First-principles data

Q: What does PET-MAD-S 1.6 (machine-learned potential) give for As1 C1 Nb1 Zr1 (space group No. 156)?
A: The volume per atom is 15 Å3/atom.

Task: estimate the DFT-r2SCAN result for B1 Hf2 Pt6 (space group No. 225).
Answer: D_calc 18.29 g/cc, avg. NN distance r_NN 2.299 Å, unit cell dimension a 8.236 Å and mean distance d_avg of the 12 nearest atoms from the Hf site 2.913 Å

Task: estimate the PET-MAD-S 1.6 (machine-learned potential) result for Au1 Ru1 Sr2 Zn6 (space group No. 12) (remark: doubtful).
Answer: B_0 63 GPa

Q: What does DFT-PBEsol give for Ge2 Pb2 Ti1 V3 (space group No. 156)?
A: The formation energy per atom is 0.1 eV per atom.

Q: What does SCAN give for Hg2 In3 Li3 Se8 (space group No. 81)?
A: The average electron effective mass is 0.15 mₑ.

Q: What does HSE06+D3 give for C16H8F6O6S2 (space group No. 2) (under an applied pressure of 1 GPa)?
A: The calculated direct band gap is 2.642 eV.

Task: estimate the DFT-PBEsol result for NaCdF3 (space group R3c) (+1% uniaxial strain along [11-20]).
Answer: volume per atom 14 Å3/atom

Task: estimate the TASK result for Mo2 Se3 Te1 (space group No. 187).
Answer: directionally averaged hole effective mass (harmonic mean) 0.876 mₑ

Q: What does HSE06+D3 give for C2H6Hg (space group No. 14) (under an applied pressure of 1 GPa)?
A: The unit cell dimension a is 7.176 Å, the cell length b is 7.754 Å, the lattice constant c is 7.438 Å, the D_calc is 4.186 g/cc, the avg. NN distance r_NN is 1.202 Å and the shortest H–neighbor distance in the first coordination shell is 1.088 Å.

Q: What does DFT-r2SCAN give for Pb1 Sn2 Te4 Zn1 (space group No. 99) (under an applied pressure of 4 GPa)?
A: The volumetric strain is -8.301 %.

Q: What does r2SCAN+D3(BJ) give for S1 Se1 W1 (space group No. 156) (biaxially strained by -0.75% in the (0001) plane)?
A: The volume per atom is 19 Å3/atom.

Task: estimate the DFT-r2SCAN result for Mn1 Ni4 Pt3 (space group No. 123) (remark: not the ground state; doubtful).
Answer: volume per atom 13 Å3/atom

Q: What does vdW-DF-C09 give for Pd3 S1 Se4 Te1 (space group No. 156) (remark: doubtful: it includes the strain energy of another functional's geometry)?
A: The formation energy per atom is -0.3 eV per atom.

Q: What does WC give for Ga1 La1 N1 Pt1 (space group No. 129) (uniaxial [100] strain of +2.4%, laterally clamped)?
A: The density of states within about 0.2 eV of the Fermi energy is 0.339 states/eV per atom.

Q: What does DFT-HSE06 give for Fe1 Ir1 Ti1 Zn1 (space group No. 216) (ferromagnetic alignment)?
A: The density of states within about 0.4 eV of the Fermi energy is 0.602 states/eV per atom, the spin polarization around the Fermi energy is -40.73 % and the largest atomic spin magnetic moment is 2.884 μB.

Q: What does DFT-HSE06 give for Ba3 O9 Ti2 Zr1 (space group No. 25) (biaxially strained by +2% in the (010) plane)?
A: The calculated band gap is 3.6 eV.

Task: estimate the DFT-HSE06 result for Ag1 Cs1 Np1 S3 (space group No. 63) (biaxially strained by +1.2% in the (001) plane).
Answer: largest atomic spin magnetic moment 2.935 μB

Task: estimate the DFT-r2SCAN result for Hf2 N1 Sc1 (space group No. 194) (biaxially strained by +3% in the (10-10) plane).
Answer: volume per atom 18 Å3/atom

Measurements on SrTiO3 (Pm-3m) find an electron mass of 1.5 mₑ (a cyclotron mass, at a low temperature, by quantum oscillations, on electron-doped single crystals).
Task: estimate the vdW-DF-C09 result for cubic SrTiO3 (space group No. 221) (under +3% shear between [001] and [110]).
Answer: average electron effective mass 0.54 mₑ

Task: estimate the DFT-r2SCAN result for Ag2 In1 Sb1 Se4 (space group No. 119) (biaxially strained by -0.5% in the (001) plane).
Answer: volume per atom 23 Å3/atom

Q: What does MN15-L give for S5 Te1 Zn6 (space group No. 157)?
A: The average electron effective mass is 0.21 mₑ.

Task: estimate the DFT (LDA) result for Hg1 S1 Se1 Zn1 (space group No. 160) (biaxially strained by +1.5% in the (0001) plane).
Answer: elastic strain energy 3.176 meV atom⁻¹ and avg. in-plane stress (+ = tension) 1.451 GPa

Q: What does PET-OMat-S (machine-learned potential) give for HfPd2 (space group I4/mmm)?
A: The elastic modulus C44 is 56.55 GPa and the Poisson's ratio (Voigt–Reuss–Hill average) is 0.370.

Q: What does DFT-HSE06 give for Rb2SeBr6 (space group Fm-3m) (on the lattice of Rb2SeCl6)?
A: The avg. NN distance r_NN is 2.774 Å and the average distance from the Br site to its first coordination shell is 2.536 Å.

Task: estimate the PBEsol+DMFT result for Zr4VC3N2 (space group R-3m).
Answer: largest screened d-shell local moment in the paramagnetic phase 0.138 μB, max. d-shell μ_inst 1.744 μB and ratio of the quasiparticle effective mass to the band mass 1.092

Task: estimate the DFT-r2SCAN result for Lu2 Nb1 O7 Ti1 (space group No. 63).
Answer: volume per atom 12 Å3/atom

Task: estimate the DFT-HSE06 result for Ge2 Pb1 S1 Se2 (space group No. 156).
Answer: calculated direct band gap 0.318 eV and directionally averaged hole effective mass (harmonic mean) 0.092 mₑ

Q: What does DFT-r2SCAN give for CdSnO3 (space group R3c) (R3 order with 100% unlike pairs)?
A: The energy difference ΔE with respect to the R-3 arrangement having 25% dissimilar-atom pairs is 15.87 meV atom⁻¹.

Q: What does DFT-PBEsol give for Co3 Fe2 Ge1 (space group No. 164)?
A: The density of states within about 0.4 eV of the Fermi energy is 0.966 states/eV per atom, the spin polarization around the Fermi energy is -60.30 % and the largest atomic spin magnetic moment is 2.760 μB.

Task: estimate the AM05 result for Al2 Ta1 (space group No. 70).
Answer: density of states within about 0.2 eV of the Fermi energy 0.995 states/eV per atom

Q: What does SevenNet-0 (machine-learned potential) give for CrVHfN3 (space group P3m1)?
A: The volume per atom is 10 Å3/atom.

Task: estimate the DFT-r2SCAN result for MnIrCoSn (space group F-43m).
Answer: formation energy per atom -0.3 eV per atom